Task: estimate the DFT (PBEsol) result for tetragonal CaAg2SnSe4 (I-4, No. 82).
Answer: volume per atom 28.6 Å³/atom

Task: estimate the DFT (PBEsol) result for K2AlH5 (P4/mmm).
Answer: lowest zone-center optical phonon frequency (negative if imaginary) 103.2 cm^-1, mean electronic dielectric constant ε_∞ 3.080, static refractive index n(0) averaged over directions 1.755 and signed birefringence (n_ε − n_ω) 0.122

Task: estimate the DFT (r2SCAN) result for rhombohedral ordered In0.8Al0.2As0.6Sb0.4 (R3m, No. 160) (+0.75% (0001) biaxial strain).
Answer: density of electronic states g(E) within roughly 0.2 eV on either side of the Fermi level 0.031 states/eV per atom, E(ε) − E(0) 1.139 meV/atom and average in-plane normal stress (+ tensile, − compressive) 0.801 GPa

Task: estimate the HLE17 result for palmierite-type Sr3V2O8.
Answer: computed band gap E_g 3.67 eV
Measurements on Sr3V2O8 (R-3m) find a band gap of 3.45 eV (powder, 295 K, UV-visible diffuse reflectance).

Task: estimate the r²SCAN+SOC result for tetragonal ScAl4As5 (I-4, No. 82).
Answer: formation energy from the elements -0.69 eV/atom

Task: estimate the DFT (PBEsol) result for orthorhombic CaZr2Ir2 (Fmmm, No. 69).
Answer: density of electronic states g(E) within roughly 0.4 eV on either side of the Fermi level 0.649 states/eV per atom and highest phonon frequency at q = 0 for the cell used in the calculation 270.9 cm^-1

Q: What does hybrid DFT (HSE06) give for trigonal Cd3Mg3S2Se4 (P3m1, No. 156)?
A: The conduction-band effective mass is 0.19 m0.

Task: estimate the HSE06+D3 result for β-GaSe (+1.5% [1-100] uniaxial strain).
Answer: volume per atom 25.3 Å³/atom
In experiments on unstrained GaSe (P63/mmc), the volume is 24.13 Å³/atom (diffraction).

Q: What does SevenNet-l3i5+D3(BJ) (machine-learned potential) give for NbRhGe (F-43m)?
A: The volume per atom is 17.4 Å³/atom.

Q: What does DFT (r2SCAN) give for Co2Al2PbSi (Imma)?
A: The lowest zone-center optical phonon frequency (negative if imaginary) is 71.17 cm^-1.

Q: What does mTASK give for monoclinic CuAlSSe (Cc, No. 9)?
A: The conduction-band effective mass is 0.39 m0.

Q: What does PET-OMat-S (machine-learned potential) give for rhombohedral ordered In0.2Ga0.8P0.2Sb0.8 (R3m, No. 160) (remark: without LO-TO splitting)?
A: The top zone-centre optical mode is 297 cm^-1.